Simulation summary

[DFT-PBEsol] iridium telluride (IrTe2) (space group C2/m, No. 12), (010) surface plane, t_film = 6.0 Å: work function = 4.98 eV; vs observed: IrTe2 (P-3m1): work function 5.3 eV (single crystal, (001) face, 298 K, photoemission secondary-electron edge)
[DFT-PBEsol] WMo, (001) film, about 10 Å thick ({211} on the underlying cubic axes), with V for the outermost W: work function = 3.96 eV
[DFT-PBE] V2WGe6 (space group C222), (001) surface, 19.9 Å film: work function = 4.35 eV
[DFT-PBEsol] zirconium nitride (Zr2N) (space group P42/mnm, No. 136), (100) surface plane, t_film = 8.1 Å: work function = 3.33 eV
[DFT-PBE] lanthanum copper silicide (LaCu2Si2) (space group I4/mmm, No. 139), (100) surface plane, t_film = 8.3 Å: work function = 3.85 eV
[DFT-PBEsol] TiTaGe2Si2 (space group F222), (110) surface, 6.3 Å film: work function = 4.62 eV
[DFT-PBE] PtNiSi2 (space group Pmn21), (100) surface, 5.3 Å film: work function = 4.68 eV
[DFT (LDA)] TiSnSe4 (space group C2/m), sheet, 3 layers: work function = 6.00 eV
[DFT-PBEsol] zirconium nickel silicide (ZrNiSi2) (space group Pmn21, No. 31), (100) surface plane, t_film = 3.9 Å: work function = 4.43 eV
[DFT-PBE] chromium manganese boride (CrMnB8) (space group C2/m, No. 12), (100) surface plane, t_film = 10.8 Å: work function = 5.32 eV
[DFT-PBE] hexagonal close-packed Ni(0001) surface, t_film = 8.2 Å: work function = 5.09 eV; vs observed: Ni (phase not stated): work function 5.22 eV (one particular crystal face)
[revPBE] cobalt nickel silicide (CoNiSi4) (space group R-3m, No. 166), (11-20) surface plane, t_film = 7.6 Å: work function = 4.74 eV
[DFT-PBEsol] Pd2Ni5 (space group C2/m), (100) surface, 12.0 Å film: work function = 4.77 eV
[DFT (r2SCAN)] rock salt LaAs(110) surface (space group Fm-3m, No. 225), t_film = 11.0 Å: work function = 3.32 eV
[DFT-PBE] hexagonal WN(11-20) surface (space group P-6m2, No. 187), t_film = 7.1 Å: work function = 4.55 eV; vs observed: WN (phase not stated): work function 5 eV
[DFT (r2SCAN)] hafnium zirconium titanium nitride (Hf3Zr2TiN6) (space group C2/m, No. 12), (100) surface plane, t_film = 14.2 Å: work function = 3.24 eV